DFT results

GW (G0W0@PBEsol) run on AlGa3As4 (No. 6), +4.5% shear strain between [001] and [100] finished: computed min. direct gap = 0.853 eV; vs observed: Ga0.75Al0.25As (alloy, F-43m): band gap 1.81 eV (film, 300 K, direct, reflectivity)
DFT-PBE run on Al2Co (No. 139) finished: formation enthalpy = -0.4 eV/atom
RPBE run on Cd3HgSTe3 (Pm), +1% biaxial strain in the (100) plane, other dimensions held finished: strain-induced change in total energy = 1.878 meV/atom, mean in-plane normal stress in the tension-positive convention = 0.830 GPa
rVV10 run on SnGeSeTe (No. 160) (remark: without LO-TO splitting) finished: top zone-centre optical mode = 163 cm-1
PET-MAD-S 1.6 (machine-learned potential) run on 2H-zinc(II) selenide (remark: without LO-TO splitting) finished: top zone-centre optical mode = 208 cm-1; vs observed: ZnSe (zinc blende, F-43m): highest zone-centre phonon 205 cm⁻¹ (powder, 300 K, Raman scattering)
DFT-PBEsol run on AlGaIn2P4 (No. 8), -2% biaxial strain in the (001) plane (remark: doubtful) finished: total (electronic + ionic) dielectric constant = 13
DFT-PBE run on SnAuIn3 (No. 8), -1% uniaxial strain along [010] finished: distance from indium to the furthest atom in its first coordination sphere = 3.224 Å, mean strain normal to the load axis = 0.414 %
PBE+D3 run on SnPI (Cm) finished: computed bandgap energy = 0.5 eV
GFN1-xTB (tight binding) run on NbWS4 (P-6m2), +1% biaxial strain in the (0001) plane finished: average volume per atom = 17 Å^3/atom
DFT (r2SCAN) run on zinc-blende indium(III) antimonide, -1.2% uniaxial strain along [111] finished: strain-induced change in total energy = 1.070 meV/atom, uniaxial tensile stress (negative in compression) = -0.832 GPa
r2SCAN+rVV10 run on IrPS (No. 31) (remark: doubtful: it includes the strain energy of another functional's geometry) finished: formation enthalpy = -0.9 eV/atom
DFT (r2SCAN) run on MnPtAlSn (F-43m) finished: net magnetic moment μ = 1.0 Bohr magnetons per atom